First-principles data

[r2SCAN] Al2PAs (C2/m): harmonic mean of the directional hole effective masses = 0.219 m₀
[PBEsol] WC (Cmcm): mean density of states in a window of roughly ±0.2 eV centred on E_F = 0.423 states/eV per atom, ⟨v_F⟩ = 7.149 10⁵ m/s
[PBEsol] ScTa2Fe3 (P4/mmm): mean density of states in a window of roughly ±0.4 eV centred on E_F = 0.735 states/eV per atom, spin polarisation near the Fermi level = 41.28 %, maximum zone-centre vibrational frequency of the computational cell = 293.8 1/cm, highest spin moment of any atom = 0.829 μB
[HSE06] MgCdZn2S4 (I-42m), +1.5% uniaxial strain along [110]: computed band-gap energy = 3.18 eV
[HSE06] GaInNAs (Pmn2_1), -3% biaxial strain in the (001) plane: computed band-gap energy = 0.00 eV
[TM] C54-titanium disilicide, -2.4% uniaxial strain along [100]: average volume per atom = 13.5 Å³ per atom; vs measured: unstrained TiSi2 (Fddd): volume = 14.14 Å³/atom (diffraction)
[optB88-vdW] Sr2PoS (P4/mmm): computed band-gap energy = 1.85 eV
[r2SCAN+rVV10] ReSSe (P-3m1): average volume per atom = 18.7 Å³ per atom
[PBEsol] SrAl2 (I4_1/amd): mean density of states in a window of roughly ±0.2 eV centred on E_F = 0.642 states/eV per atom, intraband plasma frequency ω_p (isotropic average) = 4.068 eV, ħω_p,ab = 4.341 eV, bare c-axis plasma frequency ω_p,c = 3.458 eV, ρ_0λ averaged over transport directions = 15.63 10⁻¹⁶ Ω m², basal-plane resistivity scaling figure of merit (ρ_0λ) = 13.41 10⁻¹⁶ Ω m²
[MACE-MPA-0 (machine-learned potential)] Nb3TiCN2 (Immm) (remark: without LO-TO splitting): highest phonon wavenumber at q = 0 (without LO–TO splitting) = 619 1/cm
[PBEsol] Sr2Mg2HfScAu4 (C222): bulk modulus B = 67 GPa
[B3LYP] ZnTlAlSe3Te (P1), -1.5% biaxial strain in the (001) plane (remark: without LO-TO splitting): highest phonon wavenumber at q = 0 (without LO–TO splitting) = 344 1/cm